According to GGA-PBEsol, AlMoN₂ (P3̄m1) has an average volume per atom of 9.1 A^3/atom.
At the GGA-PBEsol level, CaC₂-II (C2/c) shows a mean high-frequency relative permittivity of 4.108 and an orientationally averaged refractive index in the long-wavelength limit of 2.027. Experiment gives CaC2 (tetragonal, I4/mmm) a refractive index of 1.75 (at 589 nm, 298 K).
According to r2SCAN+SOC, Sc2Ag2Cu2MgIn (P-4m2) has a formation energy of -0.27 eV atom⁻¹.
According to HSE06+D3, C₆H₁₈Si₂S (C2/c) has an average volume per atom of 10.1 A^3/atom. Experiment gives it a volume of 10.43 Å³/atom (100 K, diffraction).
According to GGA-PBEsol, SrCaCd₄Al₄N₈ (P1) has a calculated density of 5.479 g/cm³, a mean NN distance of 2.033 Å, an a-axis lattice constant of 6.245 Å, a lattice parameter b of 6.263 Å, a c lattice constant of 6.649 Å and an average nearest-neighbor distance at the 4-coordinate Cd site of 2.298 Å.
At the vdW-DF2 level, Cr2TaMoC4 (P2/m) shows an electronic density of states near the Fermi level (within about 0.2 eV) of 0.558 states/eV per atom, an electron spin polarization in an energy window around EF of 27.89 % and a maximum site-projected spin moment of 1.971 μ_B.
According to MACE-MPA-0 (machine-learned potential), In₆GaAs₂Sb₅ (R3m) has a lowest optical phonon frequency at Γ (imaginary shown as negative) of 19.98 cm⁻¹.
At the GGA-PBEsol level, ScBiSe₃ (P2₁/m) (remark: doubtful) shows a static dielectric constant κ of 31.7.
At the GGA-PBEsol level, Al₂W₂O₇ (C2/m) shows an electronic density of states near the Fermi level (within about 0.4 eV) of 0.234 states/eV per atom.
At the r²SCAN level, LiNbCl6 (R-3) shows a hole effective mass (harmonic mean over directions) of 1.552 m_0.
At the vdW-DF-C09 level, Ni5Al3 (Cmmm) (remark: doubtful: it includes the strain energy of another functional's geometry) shows a formation energy of -0.57 eV atom⁻¹.
At the GGA-PBEsol level, KCoF3 (P4/mmm) (-0.75% uniaxial strain along [001]) shows a total magnetic moment per atom of 0.00 Bohr magnetons per atom.